Ga5In3S3Se5 (P3m1, no. 156) by r2SCAN+D3(BJ) (remark: without LO-TO splitting) → highest zone-center phonon frequency 321 cm-1
Al2AsGa3P4 (Imm2, no. 44) by r2SCAN (remark: without LO-TO splitting) → highest zone-center phonon frequency 463 cm-1
AgScI4 (silver scandium iodide) (I-4, no. 82), under 3 GPa pressure by PBEsol (remark: without LO-TO splitting) → highest zone-center phonon frequency 275 cm-1
Ge3SSe4Sn2 (R3m, no. 160) by PET-OMat-S (machine-learned potential) (remark: without LO-TO splitting) → highest zone-center phonon frequency 239 cm-1
VSe (P63/mmc), -0.8% biaxial strain in the (0001) plane by PBEsol (remark: not the ground state; without LO-TO splitting) → highest zone-center phonon frequency 256 cm-1
BaBiO6SbSr (Cm, no. 8) by r2SCAN (remark: without LO-TO splitting) → highest zone-center phonon frequency 678 cm-1
C5Nb2Si2Zr (R3m, no. 160) by PBEsol (remark: without LO-TO splitting) → highest zone-center phonon frequency 802 cm-1
Hg2Mg4S3Se3 (P3m1) by r2SCAN (remark: without LO-TO splitting) → highest zone-center phonon frequency 385 cm-1
BrCl4ITl2Zr (Cm, no. 8) by r2SCAN (remark: without LO-TO splitting) → highest zone-center phonon frequency 307 cm-1
Pb6S5 (lead sulfide) (C2/m, no. 12), biaxially strained by +2% in the (001) plane by r2SCAN (remark: without LO-TO splitting) → highest zone-center phonon frequency 223 cm-1
KTiO3 (potassium titanium oxide) (C2/m, no. 12), lattice fixed to that of KHfO3 by HSEsol+SOC (remark: without LO-TO splitting) → highest zone-center phonon frequency 930 cm-1
6H-SiC (P63mc), at 2.5 GPa by PBEsol (remark: without LO-TO splitting) → highest zone-center phonon frequency 942 cm-1; vs observed: SiC (3-layer polytype, F-43m) at ambient pressure: highest zone-centre phonon 795 cm⁻¹ (Raman)